{"formula": "LaRh3B2", "sg": "P6/mmm", "case": "compare: mixture", "xc": "RPBE", "GGA-RPBE atomic volume [Å³/atom]": 14.05, "formation energy computed using the RPBE functional [eV per atom]": -0.656, "lab value": "volume = 13.63 Å³/atom (diffraction)"}
{"formula": "C15 LaPt2", "case": "compare: mixture", "xc": "RPBE", "GGA-RPBE atomic volume [Å³/atom]": 20.70, "formation energy computed using the RPBE functional [eV per atom]": -1.060, "lab value": "volume = 19.43 Å³/atom (diffraction)"}
{"formula": "Sr2EuAs4", "sg": "Fdd2", "case": "compare: elements", "xc": "RPBE", "GGA-RPBE atomic volume [Å³/atom]": 29.49, "formation energy computed using the RPBE functional [eV per atom]": -0.912, "highest RPBE on-site magnetic moment [μB]": 6.77}
{"formula": "HgCo2S4", "sg": "Fd-3m", "case": "compare: mixture", "xc": "RPBE", "GGA-RPBE atomic volume [Å³/atom]": 17.91, "formation energy computed using the RPBE functional [eV per atom]": -0.191}
{"formula": "C15 SrPt2", "case": "compare: elements", "xc": "RPBE", "GGA-RPBE atomic volume [Å³/atom]": 20.95, "formation energy computed using the RPBE functional [eV per atom]": -0.828}
{"formula": "Ta4AlC3 MAX phase", "case": "compare: mixture", "xc": "RPBE", "GGA-RPBE atomic volume [Å³/atom]": 13.10, "formation energy computed using the RPBE functional [eV per atom]": -0.555, "lab value": "volume = 12.64 Å³/atom (293 K, diffraction)"}
{"formula": "Na6Ag7", "sg": "R-3m", "case": "compare: mixture", "xc": "RPBE", "GGA-RPBE atomic volume [Å³/atom]": 24.16, "formation energy computed using the RPBE functional [eV per atom]": -0.085}
{"formula": "α-ThSi2-type lanthanum digermanide", "sg": "I41/amd", "case": "compare: elements", "xc": "RPBE", "GGA-RPBE atomic volume [Å³/atom]": 25.04, "formation energy computed using the RPBE functional [eV per atom]": -0.664}
{"formula": "antiperovskite Sc3InN", "sg": "Pm-3m", "case": "compare: mixture", "xc": "RPBE", "GGA-RPBE atomic volume [Å³/atom]": 18.36, "formation energy computed using the RPBE functional [eV per atom]": -1.018, "lab value": "volume = 17.60 Å³/atom (diffraction)"}
{"formula": "PdAu3", "sg": "I4/mmm", "case": "compare: elements", "xc": "RPBE", "GGA-RPBE atomic volume [Å³/atom]": 17.74, "formation energy computed using the RPBE functional [eV per atom]": -0.079, "lab value": "PdAu3 (alloy, Fm-3m): formation enthalpy = -32 kJ/mol, or -0.082 eV/atom (298 K, direct reaction calorimetry)"}